Experimentally, Sc2Sb (P4/nmm) has a volume of 23.09 Å³/atom (293 K, diffraction). Within r²SCAN+rVV10, Sc2Sb in P4/nmm is found to have an atomic volume of 23 Å³/atom.
AlIn3N3As in Cm was studied in GGA-PBEsol, where its atomic volume equals 17 Å³/atom.
Ti4Se5 in I4/m was studied in DFT-LDA, where its atomic volume equals 18 Å³/atom.
Within PET-OMat-S (machine-learned potential), SrPt2B2N in I4/mmm (at 5 GPa) is found to have an atomic volume of 13 Å³/atom.
In the lab, Ni3V (I4/mmm) shows a volume of 11.14 Å³/atom (diffraction). Within r²SCAN+rVV10, D022 Ni3V in I4/mmm is found to have an atomic volume of 11 Å³/atom.
SnTe2 in I4/mmm was studied in DFT-LDA, where its atomic volume equals 30 Å³/atom.
InCu2 in Cmcm was studied in HISS, where its atomic volume equals 15 Å³/atom.
CuLaCa2Ba in P4/mmm was studied in MACE-MPA-0 (machine-learned potential), where its atomic volume equals 39 Å³/atom.
ordered VMo0.75W0.25 in Fmmm was studied in HSE, where its atomic volume equals 14 Å³/atom.
Hg3La2Ca in P4/mmm was studied in r²SCAN+SOC, where its atomic volume equals 28 Å³/atom.
Within GGA-PBEsol, NiFeLa2O6 in R-3 is found to have an atomic volume of 11 Å³/atom.
SnSiS2Te2 in P21 was studied in rVV10, where its atomic volume equals 32 Å³/atom.
ScPS2 in Cm was studied in r²SCAN, where its atomic volume equals 24 Å³/atom.
PbAt2 in P63mc (-1.2% uniaxial strain along [11-20]) was studied in r²SCAN+rVV10, where its atomic volume equals 44 Å³/atom.
Experiment gives unstrained Ta (Im-3m) a volume of 18.06 Å³/atom (diffraction). Ta in Im-3m (-1% uniaxial strain parallel to [001]) was studied in BEEF-vdW, where its atomic volume equals 18 Å³/atom.
Within DFT-LDA, Ga4AsP3 in Amm2 is found to have an atomic volume of 22 Å³/atom.
SnThK2S4 in P2/m was studied in HSE, where its atomic volume equals 28 Å³/atom.
VCsOCl4 in C2 was studied in HSE, where its atomic volume equals 30 Å³/atom.
InSiP in R3m was studied in GGA-PBEsol, where its atomic volume equals 23 Å³/atom.
Within DFT-LDA, SnCs2Br2Cl2I2 in Fmmm is found to have an atomic volume of 34 Å³/atom.
Within MACE-MPA-0 (machine-learned potential), CdSnO3 in P21/m (-1.5% uniaxial strain along [010]) is found to have an atomic volume of 16 Å³/atom.
Within GGA-PBEsol, BiYRb2S4 in P2/m (at 4 gigapascals) is found to have an atomic volume of 25 Å³/atom.
MgHg6Te7 in R3m (-0.8% uniaxial strain along [0001]) was studied in PET-MAD-S 1.6+D3(BJ) (machine-learned potential), where its atomic volume equals 35 Å³/atom.
Within GFN1-xTB (tight binding), ordered Sc0.2Ga0.8N in I4/m is found to have an atomic volume of 10 Å³/atom.